Computed values

r²SCAN run on FrCs2I3Br6 [C2/m], same cell size and shape as FrCs2I3Cl6 finished: theoretical band-gap energy = 2.04 eV
r²SCAN run on ditin trioxide (Sn2O3) [R-3] finished: theoretical band-gap energy = 2.93 eV
HISS run on InGa2AlN2As2 [Pm] finished: theoretical band-gap energy = 0.00 eV
HSE run on Ge5Si3 [R3m], under uniaxial strain of +1.2% in the [11-20] direction finished: theoretical band-gap energy = 0.96 eV
MGGAC run on SrAgGa2Sn [Imm2] finished: theoretical band-gap energy = 0.00 eV
HSEsol run on Ta3As [Pm-3n], same cell size and shape as V3As finished: theoretical band-gap energy = 0.00 eV
r2SCAN+D3(BJ) run on silicon(IV) bromide (SiBr4) [I-42m] finished: theoretical band-gap energy = 4.66 eV
DD-r2SCANH run on CdZn4S4Se [I-4m2] finished: theoretical band-gap energy = 3.22 eV
HISS run on orthorhombic AgCNS [Pnnm] finished: theoretical band-gap energy = 4.00 eV; vs expt.: AgCNS (C2/c): band gap 3.4 eV (powder, nanostructure, diffuse reflectance)
PBEsol+D3 run on beryllium selenide (BeSe) [P-3m1], same cell size and shape as BeS finished: theoretical band-gap energy = 3.54 eV; vs expt.: unstrained BeSe (adamantine, F-43m): band gap 4.3 eV (300 K)
mBJ run on MgAl2TiO6 [R3] finished: theoretical band-gap energy = 4.65 eV
HSE run on In4N3Sb [R3m] finished: theoretical band-gap energy = 0.00 eV
HSE run on Pd5AgS [P4/mmm], same cell size and shape as Pd5AgSe finished: theoretical band-gap energy = 0.00 eV
LDA run on MoCdInF6 [P312] (remark: doubtful: it relaxed to a cell whose proportions differ from the given one's by over 8%) finished: theoretical band-gap energy = 0.60 eV
HSE run on FeB-type TiSi [Pnma], +1.6% biaxial strain in the (100) plane finished: theoretical band-gap energy = 0.00 eV; vs expt.: unstrained TiSi (Pnma): band gap 0 eV (metallic, no gap)
r2SCAN+rVV10 run on scheelite-type lead tungsten oxide [I41/a] finished: theoretical band-gap energy = 3.54 eV; vs expt.: band gap 3.9 eV (scheelite)